At the r²SCAN level, the copper rhenium nitride CuReN2 in No. 194 shows a formation energy of -0.17 eV/atom. At the PBEsol level, the scandium copper zinc nitride Sc3Cu2ZnN in No. 227 shows a shear modulus of 65 GPa and a Young's modulus of 166 GPa. According to a learned potential (on structures that it relaxed and DFT didn't), α-Na2MoO4 (ion: H, by: interstitial, directions: 3) has a migration barrier for interstitial H in all three directions, by a learned potential of 0.19 eV. At the r²SCAN level, La2GeTe in No. 166 shows a formation energy of -1.50 eV/atom. According to r²SCAN, the yttrium tungsten osmium silicide Y2WOs3Si4 in No. 21 has a bulk modulus of 174 GPa. According to HSE06, LiSr4B3N6 in No. 229 has a calculated band gap of 3.22 eV. At the LDA level, TmAu3 intermetallic in No. 139 shows a formation energy of -0.74 eV/atom. According to r2SCAN+rVV10, SnH6C2P2O6 in No. 148 has a barrier to sliding of 1.11 meV/Å² and a barrier to sliding, at the harder gap if there are two of 1.11 meV/Å². According to r2SCAN+rVV10, the (010) surface plane of LiMgMnIn14As16 in No. 42 has a surface energy of 0.70 J/m2. According to r²SCAN, the zinc manganese oxide ZnMnO2 in No. 33 has a density of 5.10 g/cm³, an energy above competing phases of 17 meV/atom and a cohesive energy of 4.35 eV/atom. At the r²SCAN level, Ti4WSi5As5 in No. 85 shows a calculated band gap of 0.00 eV. At the HSE06 level, TlPd2GaSe4 in P4/nmm shows a magnetic moment of 0.00 μB/atom. According to G₀W₀@r2SCAN (with r2SCAN's spin-orbit coupling added), the calcium yttrium selenide Ca2Y2Se5 in No. 164 has a calculated least direct gap by G0W0 with spin-orbit coupling of 3.79 eV and a calculated excess of the least direct gap over the band gap by G0W0 with spin-orbit coupling of 0.50 eV. According to r²SCAN, forsterite (Mg2SiO4) in Pnma has a volume of 10.3 Å³/atom. Measurements on it find a volume of 10.37 Å³/atom (295 K, diffraction). At the r2SCAN+D4 level, Ge3MoTe3O2F16 in C2 shows a magnetic moment of 0.00 μB/atom. At the band alignment (HSE06, as a correction to r2SCAN+rVV10) level, the (11-20) surface plane of beryllium telluride BeTe in No. 186 shows a limiting barrier from CdTe by HSE06 of -0.16 eV, a barrier for holes from CdTe by HSE06 at the most stable face of -0.16 eV and a barrier for electrons from CdTe by HSE06 at the most stable face of 1.47 eV. At the HSE06 level, RbCu10MnSb4S12Cl in No. 42 shows a calculated least direct gap of 2.03 eV, a density of 4.56 g/cm³ and an energy above competing phases of 101 meV/atom. At the r²SCAN level, Ba12TiO8(O2)6 in No. 139 shows a volume of 17.7 Å³/atom. At the r²SCAN level, Be6BCl3F12 in No. 160 shows a volume of 14.2 Å³/atom. According to r²SCAN, the calcium copper nitride CaCuN in No. 47 has a calculated band gap of 0.25 eV. According to r²SCAN, Ru13Ir14 in Fm-3m has a shear modulus of 234 GPa and a Young's modulus of 576 GPa. At the HSE06 level, Y2MgSiO6 in No. 14 shows a calculated band gap of 7.39 eV. According to HSE06, Cu2CdGeSeS3 in No. 8 has a complexity factor of the holes in HSE06 of 1.5, a hole mass in HSE06, in the lightest direction of 0.65 mₑ, a hole mass in HSE06, in the heaviest direction of 1.35 mₑ, a least vertical distance from the holes' band to the next, near its edge, in HSE06 of 0.03 eV, an assured complexity factor of the holes in HSE06 of 1.5 and an assured density-of-states mass of the holes in HSE06 of 1.06 mₑ. At the RPA, on RPBE's structures level, the (100) surface plane of gallium chromium oxide GaCrO3 in No. 12 (sites: 1) shows an adsorption energy of OH in the RPA of 0.76 eV. At the HSE06 level, LiBe2InTe4 in I-4 shows a calculated least direct gap of 2.06 eV and a calculated band gap with spin-orbit coupling of 1.74 eV. According to r²SCAN, YHf2 intermetallic in No. 191 has a shear modulus of 55 GPa and a Young's modulus of 134 GPa. According to r2SCAN+U, scheelite SrWO4 in No. 88 has a bulk modulus of 73 GPa. In the lab, it shows a bulk modulus of 63 GPa (scheelite, powder, ADXRD in diamond-anvil cell). According to r²SCAN, GaTa2Te2 in C2/m has a shear modulus of 15 GPa and a Young's modulus of 40 GPa. At the RPBE level, the (111) surface plane of Ba2PdGeSi2 in No. 25 (remark: on the Si side of (111), O next to Ba, H to Si) shows an energy of H2O's fragments side by side in RPBE of -1.34 eV. At the r²SCAN level, the (0001) surface plane of Fe2Al5 intermetallic in No. 194 shows a surface energy of 1.51 J/m2. At the r²SCAN level, the (0001) surface plane of Al2GeC in No. 194 shows a surface energy of 1.46 J/m2. At the r2SCAN+rVV10 level, CsTh2As2P in No. 156 shows a density of 6.73 g/cm³, an energy above competing phases of 22 meV/atom and a cohesive energy of 5.17 eV/atom.